gold (Au), (110) surface slab, thickness ≈ 13 Å, Ag substituted for the outermost Au / PBEsol / mean distance to the nearest neighbour 2.825 Å / height between the outermost atoms 11.34 Å / distance from a replaced site to the nearest atom of the rest of the film 2.800 Å
rutile zinc fluoride in P4₂/mnm, (110) facet, t_film = 10.2 Å / PBE+D3(BJ) / ionization energy 8.02 eV
rock salt calcium selenide, (110) facet, t_film = 10.4 Å / MS2 / electron affinity 2.28 eV; vs experiment: CaSe (Fm-3m): electron affinity 2.32 eV (temperature dependence of conductivity and thermionic emission)
SnSiGe in Cm, (010) surface, 8.4 Å film, hydrogen-capped / PBE / ionization energy 4.66 eV